First-principles data

Compound  Space group  Case  Theory  Remark  Result
PbIn2S4  Pnma  -  r2SCAN+rVV10  -  E_form -0.77 eV atom⁻¹
ErGaS₃ (erbium gallium sulfide)  Ama2, orthorhombic  -  optB86b-vdW  4f moments left out  net magnetization 0.00 μB/atom
Nd₅CdTe₄ (neodymium cadmium telluride)  I4/m, tetragonal  -  r2SCAN+rVV10  -  shear modulus 30 GPa; modulus of elasticity in tension 78 GPa
ZnSiTeO6  P42nm  -  r2SCAN meta-GGA  -  net magnetization 0.00 μB/atom
CaTe2O7  P3121  -  r2SCAN meta-GGA  -  shear modulus 77 GPa; modulus of elasticity in tension 187 GPa
RbNa3O2  R-3m  -  r2SCAN+rVV10  -  E_form -1.29 eV atom⁻¹
La₂Ir₂In intermetallic  P4/mbm, tetragonal  -  r2SCAN meta-GGA  -  net magnetization 0.00 μB/atom
Li₂PbTeO₆  R3, rhombohedral  -  r2SCAN+rVV10  -  E_form -1.53 eV atom⁻¹
Pb2Pa2O7  Fd-3m  -  r2SCAN meta-GGA  -  volume per atom 17.0 Å^3/atom
lanthanum dysprosium oxide  Pnma, orthorhombic  -  DFT (PBEsol)  -  bulk modulus B_0 148 GPa
CoOsSiP₇  Pc, monoclinic  -  r2SCAN meta-GGA  -  shear modulus 113 GPa; modulus of elasticity in tension 268 GPa
TiWSiO₄(PO₄)₂  P-1, triclinic  -  r2SCAN+U+rVV10  -  volume per atom 13.5 Å^3/atom
MgPt₂Cu intermetallic  P4/mmm, tetragonal  -  r2SCAN meta-GGA  -  volume per atom 14.3 Å^3/atom
Na3Sr2NbO6  Fddd  -  r2SCAN meta-GGA  -  net magnetization 0.00 μB/atom
Ti₃Ir₂C₂ (titanium iridium carbide)  R-3m, rhombohedral  -  r2SCAN meta-GGA  -  E_form -0.73 eV atom⁻¹
LaMnHfTiO6  P2/c  -  r2SCAN meta-GGA  the magnetic order is undecided  net magnetization 0.00 μB/atom
Se₈S  C2, monoclinic  -  r2SCAN meta-GGA  -  volume per atom 29.1 Å^3/atom
LaZr₄SbN₂  Cmcm, orthorhombic  He in an interstitial position  r2SCAN meta-GGA  -  binding energy (BE) of one additional He atom -1.03 eV; effective volume of one added helium atom 4.1 Å3; change in total cell magnetisation on addition of one helium atom 0.00 Bohr magnetons
NaSr₃Ti₄O₁₂ (sodium strontium titanium oxide)  Im-3m, cubic  -  r2SCAN meta-GGA  -  volume per atom 11.8 Å^3/atom
GdAlO3  Ia-3  -  PBEsol ΔSCF, scaled to measurement  -  estimated position of the lowest-energy 4f–5d absorption of trivalent cerium 2.70 eV
NbVC₂ (niobium vanadium carbide)  P6₃/mmc, hexagonal  -  r2SCAN meta-GGA  -  net magnetization 0.00 μB/atom
LiCa9PbCuNi4Si8O32  P1  -  r2SCAN meta-GGA  -  net magnetization 0.00 μB/atom
Li29Zn2O(CN2)15(NH2)  Cm  -  r2SCAN meta-GGA  -  energy gain upon hole self-trapping 0.84 eV; self-trapped hole level depth 1.69 eV
AcN2  P3121  no spin  r2SCAN meta-GGA  -  E_form -0.93 eV atom⁻¹